DFT results

When Fe<sub>3</sub>GaAl<sub>2</sub> in C2/m is calculated with r2SCAN, the bulk modulus is 142 GPa.
Experiment gives MgCO3 (R-3c) a bulk modulus of 117 GPa. When magnesite (MgCO<sub>3</sub>) in R-3c is calculated with r2SCAN, the bulk modulus is 117 GPa.
In the lab, BaO (Fm-3m) shows a bulk modulus of 72 GPa (powder). We ran r2SCAN on BaO in P-43m and found that its bulk modulus is 22 GPa.
We ran r2SCAN on Li<sub>6</sub>Mn<sub>2</sub>ON<sub>2</sub>S in R3m and found that its bulk modulus is 75 GPa.
We ran r2SCAN on TcMn2B in Pnma and found that its bulk modulus is 177 GPa.
When YMoSbO<sub>7</sub> in P-3 is calculated with r2SCAN+rVV10, the bulk modulus is 55 GPa.
We ran r2SCAN on C15 LaPt<sub>2</sub> and found that its bulk modulus is 156 GPa.
We ran r2SCAN on AgSnF<sub>5</sub>·H<sub>2</sub>O in Pc and found that its bulk modulus is 20 GPa.
We ran r2SCAN+rVV10 on ZnMn<sub>3</sub>Te<sub>4</sub> in P4/nmm and found that its bulk modulus is 20 GPa.
We ran r2SCAN+U on Sr<sub>2</sub>CrTiO<sub>6</sub> in Fm-3m and found that its bulk modulus is 189 GPa.
When MnCoNi<sub>3</sub>Be<sub>2</sub>Si in P-4m2 is calculated with r2SCAN, the bulk modulus is 191 GPa.
When MoF<sub>5</sub> in C2/m is calculated with r2SCAN+U+rVV10, the bulk modulus is 18 GPa.
We ran r2SCAN on TiV3N4 in Cmmm and found that its bulk modulus is 278 GPa.
We ran r2SCAN on FePdAs in P2<sub>1</sub>/m and found that its bulk modulus is 127 GPa.
We ran r2SCAN+rVV10 on TiMo<sub>6</sub>Se<sub>8</sub> in P-1 and found that its bulk modulus is 66 GPa.
We ran r2SCAN+rVV10 on YMgPTe in Pnma and found that its bulk modulus is 67 GPa.
We ran PBEsol on CrCoAl<sub>2</sub> in P4/mmm and found that its bulk modulus is 138 GPa.
We ran r2SCAN on Ba<sub>2</sub>Sr(BO<sub>3</sub>)<sub>2</sub> in C2/m and found that its bulk modulus is 81 GPa.
When Sc<sub>2</sub>V<sub>2</sub>O<sub>7</sub> in Fd-3m is calculated with r2SCAN, the bulk modulus is 223 GPa.
We ran r2SCAN on YCuS<sub>2</sub> in P3m1 and found that its bulk modulus is 80 GPa.
We ran r2SCAN on Mn2FeRhSi in P21 and found that its bulk modulus is 148 GPa.
We ran r2SCAN on Fe<sub>2</sub>CoSn in Cmcm and found that its bulk modulus is 119 GPa.
We ran r2SCAN+rVV10 on PO<sub>2</sub> in P2<sub>1</sub>/m and found that its bulk modulus is 38 GPa.
Measurements on MnO (Fm-3m) find a bulk modulus of 144 GPa (298 K, isothermal). We ran r2SCAN+U on MnO in P6<sub>3</sub>/m and found that its bulk modulus is 89 GPa.